HSE06 run on TaRuCoPt (Pmmm) finished: calculated electronic band gap = 0.00 eV
HSE12 run on SnSe (tin selenide) (Pm-3m), fixed SnTe cell finished: calculated electronic band gap = 0.00 eV; vs experiment: unstrained SnSe (Pnma): band gap = 0.85 eV (300 K, infrared absorption edge)
MS2 run on TaNiPt (C2/m), at 3 GPa finished: calculated electronic band gap = 0.00 eV
r2SCAN run on Hf2TlC MAX phase, under uniaxial strain of -3% in the [0001] direction finished: calculated electronic band gap = 0.00 eV
HSE06 run on Na2AlH5 (P4/mmm) finished: calculated electronic band gap = 2.95 eV
r²SCANh run on Sn2As2Te5 (P-3m1), -1.5% biaxial strain in the (0001) plane (remark: doubtful) finished: calculated electronic band gap = 0.46 eV
optB88-vdW run on TaVZr2Se8 (tantalum vanadium zirconium selenide) (P-1) finished: calculated electronic band gap = 0.00 eV
vdW-DF2 run on Sc2FeRu3C2P2 (Cm) finished: calculated electronic band gap = 0.00 eV
rSCAN run on Sn6Ge5Pb (P3m1) finished: calculated electronic band gap = 0.00 eV
HSE06 run on Cu6S3Se2Te (R3m) finished: calculated electronic band gap = 0.00 eV
r2SCAN run on ordered Ti0.5Zr0.5N (C2/m), under uniaxial strain of -0.8% in the [010] direction finished: calculated electronic band gap = 0.00 eV
HISS run on Pd-Pt-Ni compound Pd3PtNi6 (Pm), 54% unlike-species pairs, Pm ordering finished: calculated electronic band gap = 0.00 eV